Simulation summary

hexagonal TaVN2 (space group P-6), +1.5% [1-100] uniaxial strain, lateral dimensions fixed
functional: GGA-PBEsol
remark: doubtful
electronic DOS in a window of about ±0.4 eV centered on the Fermi energy: 0.319 states/eV per atom

t-zirconium oxide, biaxially strained by +1.5% in the (001) plane
functional: HSE06
calculated minimum vertical band gap: 5.522 eV
experiment: ZrO2 (tetragonal, P42/nmc): smallest direct gap 5.87 eV (film, nanostructure, 5 nm layers in Al2O3 nanolaminate, Al2O3 absorption subtracted, optical transmission and reflection)

tetragonal ordered In0.5Ga0.5N (space group P-4m2)
functional: HSE06@PBE
calculated band gap: 1.34 eV
experiment: In0.5Ga0.5N (alloy, wurtzite, P63mc): band gap 1.75 eV (film, 295 K, optical absorption)

trigonal W2MoO9 (space group P-3m1), uniaxially strained by -0.8% along [0001]
functional: GGA-PBE
remark: doubtful: the gap is so narrow that the bands may be inverted
harmonic mean of the directional hole effective masses: 1.691 mₑ